Simulation summary

rhombohedral CaRuN$_{2}$ (R3m) | rev-vdW-DF2 | density of states within about 0.2 eV of the Fermi level: 0.413 states/eV per atom | mean Fermi velocity: 2.941 10⁵ m/s
VReS2Te2 (P-6m2), at 1 GPa | r2SCAN+rVV10 | density of states within about 0.2 eV of the Fermi level: 0.387 states/eV per atom | spin polarisation near the Fermi level: -13.80 % | largest spin moment on one atom: 1.005 μB
rocksalt chromium nitride | GGA-PBE (remark: not the ground state) | density of states within about 0.2 eV of the Fermi level: 1.161 states/eV per atom | mean Fermi velocity: 2.148 10⁵ m/s | spin polarisation near the Fermi level: 71.42 % | shear modulus (Hill average): 104.1 GPa | Young's modulus (Hill average): 267.3 GPa | elastic constant C11: 380.0 GPa [lab value: Young's modulus 400 GPa (B1-NaCl); CrN (Fm-3m): C11 540 GPa (film, X-ray diffraction strain analysis of a polycrystalline coating)]
rhombohedral Li$_{2}$Sn$_{2}$C$_{3}$ (R3m), -0.8% isotropic strain within the (0001) plane | GGA-PBE | density of states within about 0.2 eV of the Fermi level: 0.332 states/eV per atom | energy relative to the unstrained cell: 0.982 meV/atom | mean in-plane stress, positive in tension: -1.580 GPa
hexagonal IrRu$_{2}$Ni (P-6m2) | GGA-PBE | density of states within about 0.2 eV of the Fermi level: 1.123 states/eV per atom | mean Fermi velocity: 3.698 10⁵ m/s | Drude plasma energy (mean over directions): 6.241 eV | Drude plasma energy (in the basal plane): 6.378 eV | Drude plasma energy (along c): 5.955 eV | resistivity times mean free path, ρλ (mean over directions): 5.843 10⁻¹⁶ Ω m²
MoReSe$_{4}$, two-dimensional (2D) nanosheet, both in-plane lattice constants changed by -1.5% | GGA-PBEsol | density of states within about 0.2 eV of the Fermi level: 0.391 states/eV per atom | energy relative to the unstrained cell: 5.217 meV/atom | mean in-plane stress, positive in tension: -1.917 N/m
MnP-type nickel monosilicide (Pnma), (001) in-plane biaxial strain of +1.6%, no out-of-plane cell relaxation | GGA-PBEsol (remark: doubtful: the k-mesh, or the interpolation on it, may be too coarse) | density of states within about 0.2 eV of the Fermi level: 0.269 states/eV per atom
CSi3 (P-4m2) | revPBE | density of states within about 0.2 eV of the Fermi level: 0.139 states/eV per atom